Computed values

SevenNet-l3i5 (machine-learned potential) run on SnO2 (space group I4/m) finished: mean atomic volume = 15.7 Å^3/atom [experiment: SnO2 (P42/mnm): volume = 11.97 Å³/atom (diffraction)]
PET-MAD-S 1.6 (machine-learned potential) run on PdPtGeSi (space group Pmn2_1, No. 31) finished: mean atomic volume = 15.6 Å^3/atom
PBEsol run on W4Re (space group R-3m, No. 166) finished: mean atomic volume = 15.5 Å^3/atom
RPBE run on CrAu4 (space group I4/m, No. 87) finished: mean atomic volume = 18.3 Å^3/atom
SevenNet-l3i5 (machine-learned potential) run on Ge2STe (space group Cm, No. 8) finished: mean atomic volume = 25.0 Å^3/atom
rigid-ion Morse (force field) run on thortveitite (scandium pyrosilicate) finished: mean atomic volume = 11.7 Å^3/atom [experiment: volume = 11.47 Å³/atom (diffraction)]
AM05 run on CaAu2Cd (space group Fm-3m, No. 225) finished: mean atomic volume = 20.2 Å^3/atom
SevenNet-l3i5 (machine-learned potential) run on yttrium monoaluminate (space group R32, No. 155) finished: mean atomic volume = 11.7 Å^3/atom [experiment: YAlO3 (P63/mmc): volume = 12.34 Å³/atom (diffraction)]
r²SCAN run on CdSnSi2O6 (space group C2/c, No. 15) finished: mean atomic volume = 12.9 Å^3/atom
PBE run on Ga2Al2N3As (space group Cm, No. 8) finished: mean atomic volume = 13.8 Å^3/atom
PBEsol run on ilmenite silver bismuthate finished: mean atomic volume = 14.4 Å^3/atom [experiment: volume = 14.81 Å³/atom (diffraction)]
MACE-MPA-0+D3(BJ) (machine-learned potential) run on Sc2GaAlO6 (space group R3, No. 146) finished: mean atomic volume = 10.4 Å^3/atom
PBEsol run on hafnium orthosilicate (space group Cmmm, No. 65) finished: mean atomic volume = 10.1 Å^3/atom [experiment: HfSiO4 (I41/amd): volume = 10.73 Å³/atom (diffraction)]
PBEsol run on LaNd3Zr4O14 (space group R-3m, No. 166) finished: mean atomic volume = 13.7 Å^3/atom
MACE-MPA-0 (machine-learned potential) run on MoSiC2 (space group P6_3mc, No. 186) finished: mean atomic volume = 11.6 Å^3/atom
PBE run on In2Ga4P3As3 (space group P1, No. 1) finished: mean atomic volume = 24.2 Å^3/atom
PBEsol run on Si6Ge5C (space group C2) finished: mean atomic volume = 18.9 Å^3/atom
MACE-MPA-0 (machine-learned potential) run on FeCo2Ni4 (space group R-3m, No. 166) finished: mean atomic volume = 11.1 Å^3/atom
PET-MAD-S 1.6 (machine-learned potential) run on PbCdS2 (space group R-3m) finished: mean atomic volume = 23.3 Å^3/atom
r2SCAN+rVV10 run on K3NaTe2O8 (space group P-3m1, No. 164) finished: mean atomic volume = 16.8 Å^3/atom
PET-MAD-S 1.6 (machine-learned potential) run on HgTe (space group F-43m) finished: mean atomic volume = 35.6 Å^3/atom [experiment: volume = 33.70 Å³/atom (diffraction)]
PBE run on K2H4PN (space group Pm, No. 6) finished: mean atomic volume = 18.9 Å^3/atom
MACE-MPA-0 (machine-learned potential) run on Sc2GaAl (space group Cmmm, No. 65) finished: mean atomic volume = 19.2 Å^3/atom
PBE run on rubidium cadmium trifluoride (space group Pm-3m, No. 221) finished: mean atomic volume = 18.3 Å^3/atom